First-principles data

Li$_2$MnCoP$_2$ [P$\bar{4}$m2]
functional: PBE
mean atomic volume: 13.5 Å^3/atom

PtCu2 [P-3m1]
functional: EAM (force field)
mean atomic volume: 12.4 Å^3/atom

alpha-SnCN$_2$H$_5$I$_3$ [Amm2], uniaxial strain ∥ [010]: +1.5%
functional: LDA
conduction-band effective mass: 0.09 m₀

C15 HfZn$_2$
functional: PW91
calculated band gap: 0.00 eV
experimental value: band gap = 0 eV (cubic Laves, MgCu2 type, a metal, no gap)

LiBiNb$_2$O$_6$ [P4/mmm]
functional: PBE
lowest Γ-point phonon frequency excluding acoustic modes (imaginary reported as negative): -194.2 cm⁻¹

ZrPtS$_2$Se$_2$, two-dimensional (2D) nanosheet, under an in-plane biaxial strain of +0.75%
functional: GFN1-xTB (tight binding)
remark: doubtful: this method may have relaxed the cell to another structure than the given one
elastic strain energy: 0.662 meV atom⁻¹
average in-plane stress σ$_{2D}$ (+ tensile, − compressive): 0.377 N/m

ZrNiSi$_4$ [P2/c]
functional: MACE-MPA-0 (machine-learned potential)
E$_{form}$: -0.30 eV per atom

In$_3$Ga$_2$Sb$_5$ [Cm], uniaxial strain ∥ [100]: -1.2%
functional: PBEsol
mean atomic volume: 31.9 Å^3/atom

WVSSe$_3$, two-dimensional (2D) nanosheet
functional: PET-OMat-S (machine-learned potential)
E$_{form}$: -0.70 eV per atom

W$_3$NbS$_2$Se$_6$ [P3m1]
functional: PBE+D3(BJ)
calculated band gap: 0.00 eV

NbAs [I41md]
functional: PBE
E$_{form}$: -0.66 eV per atom

LaHF [F$\bar{4}$3m], at 12 GPa
functional: AM05
N(E) within ~0.2 eV of E$_F$: 0.413 states/eV per atom
average v$_F$: 4.442 10⁵ m/s

Pb$_3$Ge$_3$WO$_{12}$ [R3]
functional: PET-OMat-S (machine-learned potential)
bulk modulus: 27 GPa

KNaFeF$_4$ [I4mm], uniaxial strain ∥ [001]: +1%
functional: PBEsol
mean ε$_{trans}$: -0.274 %

barium hydride fluoride (BaHF) [F$\bar{4}$3m]
functional: PBEsol
ε(0): 9.1

scandium aluminate perovskite, -1.2% (001) biaxial strain
functional: PBE
unit cell dimension a: 5.200 Å
unit cell dimension b: 7.211 Å
c-axis lattice parameter: 5.015 Å
calculated density: 4.236 g cm⁻³
mean nearest-neighbour distance: 1.938 Å
minimum distance from Al to its nearest neighbors: 1.898 Å
experimental value: ScAlO3 (Pnma): a = 5.232, b = 7.205, c = 4.937 Å (283 K, diffraction, on the paper's own axes); unstrained ScAlO3 (perovskite, Pnma): density = 4.28 g/cm³

Sr2TiSnO6 [P4/mmm]
functional: MACE-MPA-0 (machine-learned potential)
isotropic shear modulus μ (Hill approximation): 94.28 GPa
isotropic Young's modulus in the Voigt–Reuss–Hill (VRH) scheme: 235.1 GPa
C11: 286.2 GPa
C12: 86.16 GPa
C13: 87.34 GPa
C33: 300.6 GPa

TiWCo$_6$ [P$\bar{6}$m2]
functional: PBEsol
calculated band gap: 0.00 eV

C15 ScAl$_2$
functional: PBEsol
mean atomic volume: 17.8 Å^3/atom

InCuO [P2/c], +1.5% uniaxial strain along [100]
functional: MACE-MPA-0 (machine-learned potential)
remark: doubtful: it relaxed to a cell whose proportions differ from the given one's by over 8%
mean atomic volume: 18.4 Å^3/atom

CrMoC [I$\bar{4}$m2], constrained to the WMoC lattice
functional: PBE
N(E) within ~0.2 eV of E$_F$: 0.855 states/eV per atom

zinc blende ZnSe [F$\bar{4}$3m], -0.75% (110) biaxial strain
functional: PBEsol
calculated density: 5.399 g cm⁻³
mean nearest-neighbour distance: 2.431 Å
minimum distance from Se to its nearest neighbors: 2.431 Å
distance from Se to its farthest first-shell neighbor: 2.437 Å
strain perpendicular to the (110) plane: 0.590 %
experimental value: unstrained ZnSe (F-43m): density = 5.26 g/cm³ (theoretical density)

Sr2ZrRuO6 [Pmna]
functional: vdW-DF2
net magnetization: 0.20 μB per atom

niobia (Nb$_2$O$_5$) [Cmmm], uniaxial strain ∥ [001]: +2%
functional: r2SCAN
calculated minimum direct energy gap: 2.501 eV
experimental value: unstrained Nb2O5 (orthorhombic, Pbam): band gap = 3.5 eV

Al4SbPS3 [P-6m2], on the lattice of Al4AsPS3
functional: PBE
calculated band gap: 0.00 eV

In2GaTe2Se [Immm]
functional: PBEsol
E$_{form}$: -0.30 eV per atom

PbSiCl$_6$ [P312], [11$\bar{2}$0]–[0001] shear strain: +1.5%
functional: r2SCAN
conduction-band effective mass: 1.32 m₀

TiGe$_2$O$_6$ [C2], constrained to the TiSi$_2$O$_6$ lattice
functional: r2SCAN
calculated band gap: 4.70 eV

PdAuSn4Sb4 [C222]
functional: PBE
N(E) within ~0.2 eV of E$_F$: 0.493 states/eV per atom

K5AgS3 [P-62m], +1.5% biaxial strain in the (0001) plane
functional: PBE
unit cell dimension a: 8.706 Å
c-axis lattice parameter: 4.735 Å
calculated density: 2.135 g cm⁻³
mean nearest-neighbour distance: 2.920 Å
minimum distance from S to its nearest neighbors: 2.543 Å
distance from S to its farthest first-shell neighbor: 2.543 Å

SnGeSiN$_4$ [Pm]
functional: PBEsol
conduction-band effective mass: 0.28 m₀

Ge$_7$Si$_3$ [R3m], at 2 GPa
functional: PBEsol
calculated minimum direct energy gap: 0.448 eV